Simulation summary

We ran DFT (PBEsol) on Ba2MgCd3Ge4 (C222) (+1% biaxial strain in the (001) plane, other dimensions held) and found that its average DOS within approximately ±0.2 eV of the Fermi level is 0.404 states/eV per atom, its strain energy is 1.825 meV atom⁻¹ and its average in-plane stress (tensile positive) is 1.109 GPa.
When TlCl (Cmcm) is calculated with optPBE-vdW, the volume per atom is 32 Å^3/atom. In experiments on TlCl (Pm-3m), the volume is 29.68 Å³/atom (diffraction).
When FeCaOS (P2₁) ((100) biaxial strain, ε = -2.4%) is calculated with PET-OMat-S+D3(BJ) (machine-learned potential), the max. Γ phonon freq. (computed cell) is 559.1 1/cm, the strain energy is 8.741 meV atom⁻¹ and the average in-plane stress (tensile positive) is -3.343 GPa.
When magnesium cadmium zinc oxide (MgCdZnO₃) (P3m1) (under uniaxial strain of -1.5% in the [1-100] direction) is calculated with DD-r2SCANH, the calculated electronic band gap is 2.3 eV.
When ordered GaTe₀.₅Se₀.₅ (R3m) is calculated with rev-vdW-DF2 (remark: doubtful: the gap is so narrow that the bands may be inverted), the directionally averaged hole effective mass (harmonic mean) is 0.172 m_e.
We ran GFN1-xTB (tight binding) on BN (P-6m2) (under uniaxial strain of +1% in the [0001] direction) and found that its strain energy is 0.031 meV atom⁻¹ and its tension-positive uniaxial stress is 0.101 GPa.
When BiAlScLiO₆ (R3) is calculated with DFT-LDA, the directionally averaged hole effective mass (harmonic mean) is 3.406 m_e.
We ran DFT (PBEsol) on In4NP2As (R3m) (at 6 GPa) and found that its average DOS within approximately ±0.2 eV of the Fermi level is 0.083 states/eV per atom.